Simulation summary

PBEsol+D3(BJ) predicts that K3AlF6 (I4/m) has a V/N of 14.8 Å^3/atom.
revTPSS gives L21 Co2FeIn a V/N of 12.8 Å^3/atom. Experimentally, it has a volume of 11.67 Å³/atom (diffraction).
WC predicts that VC (P-6m2) has a magnetic moment per atom of 0.25 μB per atom.
MACE-MPA-0 (machine-learned potential) gives Hg3ZnSe3Te (No. 25) a ΔHf of -0.30 eV/atom.
DFT-PBEsol gives CsBi2 (No. 227) a ρ of 8.247 g/cm3, a ⟨dNN⟩ of 3.593 angstrom, a lattice parameter a of 9.609 angstrom and a mean distance between the cesium site and the 16 closest atoms of 4.028 angstrom. In the lab, it shows a = 9.76 Å (C15 Cu2Mg type).
DFT-HSE06 gives IrGe (P63mc) a V/N of 20.6 Å^3/atom. Measurements on IrGe (Pnma) find a volume of 15.37 Å³/atom (diffraction).
PET-OMAD-S (machine-learned potential) predicts that Pb2Cd2SnS5 (No. 107) (biaxially strained by -0.5% in the (110) plane) has a strain energy per atom of 0.562 meV/atom and a mean biaxial stress (tension positive) of -0.758 GPa.
r2SCAN+SOC predicts that orthorhombic TiPd martensite (+1% [001] uniaxial strain, lateral dimensions fixed) has a near-Fermi-level density of states (DOS, window half-width ≈ 0.2 eV) of 1.028 states/eV per atom and an average Fermi velocity of 3.237 10⁵ m/s.
RPA@r2SCAN predicts that CaO2 (I41/amd) has a ΔE relative to I4/mmm of 797.9 meV/atom.
DFT-HSE06 gives Ni6Al5Si (No. 65) a V/N of 11.6 Å^3/atom.
DFT-HSE06 gives ordered Cd0.6Hg0.4S (No. 44) (under biaxial strain of +1.5% in the (001) plane, other dimensions fixed) a theoretical energy gap of 1.25 eV.
PET-OMat-S (machine-learned potential) gives CoNi3Cu2 (No. 156) (+2.4% axial strain in the [11-20] direction) a strain energy per atom of 3.852 meV/atom and a σ (uniaxial, tension positive) of 4.446 GPa.